Computed values

Experiment gives Li2CO3 (C2/c) a formation enthalpy of -290.1 kcal/mol. Within B3LYP, zabuyelite (Li₂CO₃) [C2/c, monoclinic] is found to have a formation energy from the elements of -2.08 eV per atom.
In the lab, ZrO2 (baddeleyite, P21/c) shows a formation enthalpy of -1100.6 kJ/mol, or -3.8022 eV/atom (298 K). Within revPBE, ZrO2 [P42/nmc] is found to have a formation energy from the elements of -3.20 eV per atom.
Within vdW-DF2, elpasolite Cs₂NaBiCl₆ is found to have a formation energy from the elements of -1.89 eV per atom.
When TlAgTe2 (I-4m2) is measured, the formation enthalpy is -62.1 kJ/mol (298 K, EMF). Within vdW-DF3-opt2, TlAgTe₂ [I4̄m2, tetragonal] is found to have a formation energy from the elements of -0.01 eV per atom.
When AuI (P42/ncm) is measured, the formation enthalpy is 0.2 kcal/mol (298 K). Within r2SCAN+rVV10, corrected for spin-orbit coupling, AuI [P4₂/ncm, tetragonal] is found to have a formation energy from the elements of 0.01 eV per atom.
Measurements on BeSO4 (I-4) find a formation enthalpy of -287 kcal/mol (α, 298 K). Within HSEsol, alpha-BeSO₄ is found to have a formation energy from the elements of -2.01 eV per atom.
Within PBE0, Cd12Ge17B8O58 [P-4] is found to have a formation energy from the elements of -1.77 eV per atom.
Bi6Cu3S10I [Pnma] was studied in r²SCAN, where its formation energy from the elements equals -0.39 eV per atom.
Experimentally, Tl2O (R-3m) has a formation enthalpy of -43.18 kcal/mol (298 K). Tl2O [R-3m] was studied in SCAN, where its formation energy from the elements equals -0.62 eV per atom.
In the lab, ZnSe (F-43m) shows a formation enthalpy of -163.2 kJ/mol (zincblende, 300 K). ZnSe was studied in revTPSS, where its formation energy from the elements equals -0.62 eV per atom.
defect chalcopyrite HgGa₂Se₄ [I4̄, tetragonal] was studied in AM05, where its formation energy from the elements equals -0.51 eV per atom.
cubic CsSnCl3 [Pm-3m] was studied in HSE, where its formation energy from the elements equals -1.50 eV per atom.
Experimentally, NaCl (Fm-3m) has a formation enthalpy of -411.2 kJ/mol, or -2.131 eV/atom (298 K, Kubaschewski thermochemical tables). Within HSE, NaCl is found to have a formation energy from the elements of -1.93 eV per atom.
In experiments on ZrNi5 (F-43m), the formation enthalpy is -210 kJ/mol. Within r2SCANh, AuBe5-type ZrNi₅ [F4̄3m, cubic] is found to have a formation energy from the elements of -0.31 eV per atom.
In experiments on MgCu2 (Fd-3m), the formation enthalpy is -33.55 kJ/mol (calorimetry). Within optB86b-vdW, cubic Laves phase MgCu₂ is found to have a formation energy from the elements of -0.14 eV per atom.
Cs2Cd3Te4 [Ibam] was studied in PBE0, where its formation energy from the elements equals -0.88 eV per atom.
CeMoO₄Cl [Pc, monoclinic] was studied in optB88-vdW, where its formation energy from the elements equals -2.73 eV per atom.
Experimentally, Ag2MoO4 (Fd-3m) has a formation enthalpy of -200.4 kcal/mol. Within GGA-PBEsol, beta-Ag₂MoO₄ is found to have a formation energy from the elements of -1.14 eV per atom.
In the lab, Fe3Si (Fm-3m) shows a formation enthalpy of -103 kJ/mol (at 298 K, by metal solution calorimetry). gupeiite (Fe₃Si) was studied in vdW-DF3-opt2, where its formation energy from the elements equals -0.32 eV per atom.
In the lab, Ga2O3 (C2/m) shows a formation enthalpy of -1080 kJ/mol, or -2.239 eV/atom (298 K). Within SCAN, β-Ga₂O₃ [C2/m, monoclinic] is found to have a formation energy from the elements of -2.04 eV per atom.
Within HSE06, corrected for spin-orbit coupling, CsInTe₂ [C2/c, monoclinic] is found to have a formation energy from the elements of -0.88 eV per atom.
In experiments on AgCl (Fm-3m), the formation enthalpy is -127.07 kJ/mol (298.15 K). rock-salt AgCl [Fm3̄m, cubic] was studied in RPBE, where its formation energy from the elements equals -0.42 eV per atom.
When BeI2 (phase not stated) is measured, the formation enthalpy is -192.5 kJ/mol (298.15 K). Within r2SCAN, corrected for spin-orbit coupling, β-BeI₂ is found to have a formation energy from the elements of -0.65 eV per atom.
2D layered perovskite Cs₃Sb₂I₉ was studied in GGA-PBE, where its formation energy from the elements equals -0.92 eV per atom.